DFT results

SnGe2S6 [No. 15]
functional: AM05
average volume per atom: 25.8 Å3/atom

Si3Ge2C [No. 44]
functional: PBEsol
average volume per atom: 16.8 Å3/atom

Cu3VS4 [P-43m]
functional: revTPSS
average volume per atom: 17.8 Å3/atom
experiment: volume 19.59 Å³/atom (diffraction)

SrCaAuBi [F-43m]
functional: LDA
average volume per atom: 27.0 Å3/atom

Fe3Ge [Pm-3n]
functional: PBEsol
average volume per atom: 11.7 Å3/atom
experiment: Fe3Ge (P63/mmc): volume 12.21 Å³/atom (diffraction)

PtAl [No. 123]
functional: r2SCAN
average volume per atom: 14.4 Å3/atom

MoSi2-type Pd2Hf
functional: PBEsol
average volume per atom: 16.5 Å3/atom

Sn4GeSe6 [No. 12]
functional: GAM
average volume per atom: 32.0 Å3/atom

ZnPdZr4 [No. 123]
functional: PET-OMat-S (machine-learned potential)
average volume per atom: 20.4 Å3/atom

Cu4TlS3 [No. 123]
functional: PET-OMAD-S (machine-learned potential)
average volume per atom: 16.7 Å3/atom

AgCuTlInS4 [I-4]
functional: PET-OMat-S (machine-learned potential)
average volume per atom: 24.0 Å3/atom

beta-Ga2Se3
functional: PET-OMat-S (machine-learned potential)
average volume per atom: 26.2 Å3/atom
experiment: volume 24.56 Å³/atom (diffraction)

Al2Ni3PdTi2 [No. 115]
functional: WC
average volume per atom: 13.0 Å3/atom

B7P2As3Sb2 [No. 160]
functional: PBEsol
average volume per atom: 14.2 Å3/atom

CsHS3 [P21]
functional: BEEF-vdW
average volume per atom: 30.6 Å3/atom

SnRb2Cl4Br2 [No. 139]
functional: PET-MAD-S 1.6+D3(BJ) (machine-learned potential)
average volume per atom: 29.8 Å3/atom

MgTe [R3m]
functional: r2SCAN
average volume per atom: 33.8 Å3/atom
experiment: MgTe (P63mc): volume 32.42 Å³/atom (diffraction)

ZnBa2SeO6 [No. 225], (001)-plane biaxial strain: +1.2%
functional: r2SCAN+D3(BJ)
average volume per atom: 12.6 Å3/atom

Ge4AsP3 [No. 107], under 9 GPa
functional: HSEsol
average volume per atom: 16.4 Å3/atom

NaInSe2 [P-3m1]
functional: r2SCAN
average volume per atom: 24.2 Å3/atom
experiment: NaInSe2 (R-3m): volume 23.79 Å³/atom (diffraction)

wurtzite ZnS [P63mc], +1% biaxial strain in the (10-10) plane
functional: PBEsol
average volume per atom: 19.5 Å3/atom
experiment: unstrained ZnS (P63mc): volume 19.81 Å³/atom (diffraction)

Mg3Zn3GeO8 [C2/m]
functional: rigid-ion Morse (force field)
average volume per atom: 9.9 Å3/atom

Al3W3Nb2TaTi3 [No. 44], (001)-plane biaxial strain: +2%
functional: r2SCAN
average volume per atom: 16.6 Å3/atom

GaRhFeZr [No. 216], (001)-plane biaxial strain: -0.75%
functional: r2SCAN
average volume per atom: 14.4 Å3/atom